## Pb5SSe4 (R3m)
hybrid DFT (HSE06) results
enthalpy of formation: -0.43 eV per atom

## Ag$_{4}$Y$_{3}$LaTe$_{8}$ (P1, No. 1)
DFT (PBEsol) results
longitudinal wave speed c$_{L}$ in a polycrystal: 3.281 km/s
transverse acoustic velocity v$_{T}$ in polycrystalline form: 1.749 km/s
Debye characteristic temperature from elastic data: 189.4 K

## CsIF (I4/mmm, No. 139), lattice parameters set to CsBrF values
DFT (r2SCAN) results
calculated lowest direct band-gap energy E$_{dir}$: 2.734 eV

## Al$_{2}$SrTe$_{4}$ (Cccm, No. 66)
PET-OMat-S (machine-learned potential) results
G$_{H}$: 13.64 GPa
Hill-averaged Young's modulus: 33.99 GPa
Poisson's ratio from the Hill-averaged bulk and shear moduli: 0.246
longitudinal wave speed c$_{L}$ in a polycrystal: 3.004 km/s
transverse acoustic velocity v$_{T}$ in polycrystalline form: 1.743 km/s
Debye characteristic temperature from elastic data: 177.0 K

## Ca3SeTe2 (P-3m1)
DFT (r2SCAN) results
volume per atom: 30.4 Å^3/atom

## PdRbCsH$_{4}$ (Pmmm, No. 47)
N12 results
total (electronic + ionic) dielectric constant: 7.6

## LaFeF6 (Fm-3m), +1.6% biaxial strain in the (110) plane
hybrid DFT (HSE06) results
remark: without LO-TO splitting
highest-frequency Γ mode without LO–TO splitting: 596 cm⁻¹

## CsCl-type cobalt monosilicide, uniaxial strain ε = -0.5% along [001]
PET-OMat-S (machine-learned potential) results
lowest optical phonon frequency at Γ (imaginary shown as negative): 263.4 cm⁻¹

## MnBaN$_{3}$ (Cmcm, No. 63)
r2SCAN+rVV10 results
enthalpy of formation: -0.70 eV per atom

## PbFe$_{5}$ (P$\bar{3}$m1, No. 164)
hybrid DFT (HSE06) results
C$_{13}$: 51.40 GPa
C$_{33}$: 155.5 GPa
C$_{44}$: 44.66 GPa
maximum local spin moment: 3.119 Bohr magnetons
Poisson's ratio from the Hill-averaged bulk and shear moduli: 0.300
longitudinal wave speed c$_{L}$ in a polycrystal: 4.213 km/s

## GaAgSc (P$\bar{6}$m2, No. 187)
PET-MAD-S 1.6 (machine-learned potential) results
bulk modulus: 86 GPa

## Ni$_{2}$Al$_{3}$ (Immm, No. 71), under biaxial strain of +1% in the (100) plane
DFT (r2SCAN) results
remark: without LO-TO splitting
highest-frequency Γ mode without LO–TO splitting: 360 cm⁻¹

## Zn$_{2}$WTi$_{5}$ (I4/mmm, No. 139)
PET-OMat-S (machine-learned potential) results
remark: without LO-TO splitting
highest-frequency Γ mode without LO–TO splitting: 237 cm⁻¹

## barium calcium tungstate (C2/m, No. 12), uniaxial strain ε = +2% along [001]
DFT (r2SCAN) results
lattice parameter a: 10.32 Å
cell length b: 5.892 Å
lattice constant c: 6.081 Å
theoretical density: 6.598 g/cc
⟨d$_{NN}$⟩: 2.136 Å
minimum distance from Ba to its nearest neighbors: 2.789 Å

## sodium hydrogen selenide (I4mm, No. 107)
hybrid DFT (HSE06) results
calculated band gap: 3.11 eV

## MgHf2Sn (P4/mmm)
DFT (PBEsol) results
N(E) within ~0.2 eV of E$_{F}$: 0.789 states/eV per atom
avg. Fermi velocity v$_{F}$: 4.301 10⁵ m/s
G$_{H}$: 53.06 GPa
Hill-averaged Young's modulus: 135.0 GPa
C$_{11}$: 142.0 GPa
C$_{12}$: 82.75 GPa

## orthorhombic zinc germanium nitride
TM results
calculated band gap: 1.91 eV
measured: band gap 3.3 eV (orthorhombic)

## LuNi2Si2 (I4/mmm), +2% uniaxial strain along [100], other dimensions held
DFT (PBEsol) results
remark: without LO-TO splitting
highest-frequency Γ mode without LO–TO splitting: 424 cm⁻¹

## Ca4O4Br3Cl (Cm)
r2SCAN+D3(BJ) results
theoretical density: 3.296 g/cc
⟨d$_{NN}$⟩: 2.228 Å
lattice parameter a: 18.67 Å
cell length b: 4.417 Å
lattice constant c: 6.260 Å
∠(a, c) of the conventional cell: 102.9 degrees

## V$_{2}$CPb (P6$_{3}$/mmc, No. 194)
PET-OMat-S (machine-learned potential) results
enthalpy of formation: -0.21 eV per atom

## W2GeP (P4mm)
DFT (PBEsol) results
volume per atom: 14.3 Å^3/atom

## SiTeS$_{4}$ (P2/m, No. 10)
HSE06+D3(BJ) results
enthalpy of formation: -0.29 eV per atom

## LiSr2AuO4 (P4/mmm)
mBJ results
electron effective mass: 1.35 mₑ

## Cs₂K₂ZnP₂ (R3̄m, no. 166)
DFT (r2SCAN) results
volume per atom: 38.7 Å^3/atom

## Al$_{3}$GaN$_{4}$ (P3m1, No. 156), at 20 GPa
hybrid DFT (HSE06) results
calculated band gap: 5.41 eV
measured: Al0.75Ga0.25N (alloy, wurtzite, P63mc): band gap 5.25 eV (film, 300 K, deep-UV photoluminescence)

## Heusler InAu$_{2}$Zr (Fm$\bar{3}$m, No. 225)
vdW-DF2 results
remark: doubtful
avg. Fermi velocity v$_{F}$: 6.025 10⁵ m/s

## RhAlMo$_{2}$ (Pmm2, No. 25)
DFT (PBEsol) results
theoretical density: 9.149 g/cc
⟨d$_{NN}$⟩: 2.601 Å
lattice parameter a: 2.730 Å
cell length b: 4.407 Å
lattice constant c: 4.854 Å
average Al-site bond length (12 nearest neighbors): 2.742 Å

## Hg$_{3}$Cd$_{5}$S$_{8}$ (P3m1, No. 156), under biaxial strain of -1% in the (0001) plane
DFT (r2SCAN) results
remark: without LO-TO splitting
highest-frequency Γ mode without LO–TO splitting: 297 cm⁻¹

## ZrTaFe2 (P4/mmm)
DFT (PBEsol) results
lowest optical phonon frequency at Γ (imaginary shown as negative): 96.89 cm⁻¹

## BaSbSi (P$\bar{6}$m2, No. 187)
rev-vdW-DF2 results
bulk modulus: 36 GPa

## GaZr$_{5}$ (P4/mmm, No. 123)
MS-PBEl results
enthalpy of formation: -0.17 eV per atom

## GaInB$_{2}$Sb$_{4}$ (Amm2, No. 38)
DFT (PBEsol) results
lowest optical phonon frequency at Γ (imaginary shown as negative): 16.75 cm⁻¹